| Formula | Symmetry | System | Functional | Remark | Estimated Stokes shift of Ce³⁺ [eV] | Estimated width of each of Ce³⁺'s two emission bands at 300 K [meV] |
|---|---|---|---|---|---|---|
| Gd12Al17Si3O45N3 | P1, #1 | site: Gd1 | an estimate of Ce³⁺'s light (PBEsol ΔSCF and a learned potential's force constants) | - | 0.30 | 239 |
| Ba3Sc2O5I2 | I4/mmm, #139 | - | an estimate of Ce³⁺'s light (r2SCAN+U ΔSCF and a learned potential's force constants) | - | 0.33 | 221 |
| Rb2LiLaH6 | Fm-3m, #225 | - | an estimate of Ce³⁺'s light (r2SCAN+U ΔSCF and a learned potential's force constants) | - | 0.23 | 284 |
| Rb3Ca2NbO6 | C2/m, #12 | - | an estimate of Ce³⁺'s light (r2SCAN+U ΔSCF and a learned potential's force constants) | - | 0.39 | 269 |
| Fr2CaAt4 | I4/mmm, #139 | - | an estimate of Ce³⁺'s light (PBEsol ΔSCF and a learned potential's force constants) | - | 0.19 | 165 |
| BaSrOCl2 | C2/m, #12 | - | an estimate of Ce³⁺'s light (r2SCAN+U ΔSCF and a learned potential's force constants) | - | 0.37 | 250 |
| CaMgSiS4 | Pnma | - | an estimate of Ce³⁺'s light (r2SCAN+U ΔSCF and a learned potential's force constants) | - | 0.23 | 189 |
| LiBaGaAl2N4 | P4_2/m, #84 | - | an estimate of Ce³⁺'s light (r2SCAN+U ΔSCF and a learned potential's force constants) | - | 0.09 | 130 |
| Sr3Lu(BO3)3 | Cmc2_1, #36 | - | an estimate of Ce³⁺'s light (r2SCAN+U ΔSCF and a learned potential's force constants) | in a strongly distorted host | 0.48 | 295 |
| Ba2SrH4Cl2 | I4/mmm, #139 | - | an estimate of Ce³⁺'s light (PBEsol ΔSCF and a learned potential's force constants) | - | 0.59 | 412 |
| Cs2KGdH6 | Fm-3m | - | an estimate of Ce³⁺'s light (r2SCAN+U ΔSCF and a learned potential's force constants) | - | 0.23 | 311 |
| LiGd2SiB3O10 | Pc | - | an estimate of Ce³⁺'s light (r2SCAN+U ΔSCF and a learned potential's force constants) | - | 0.19 | 190 |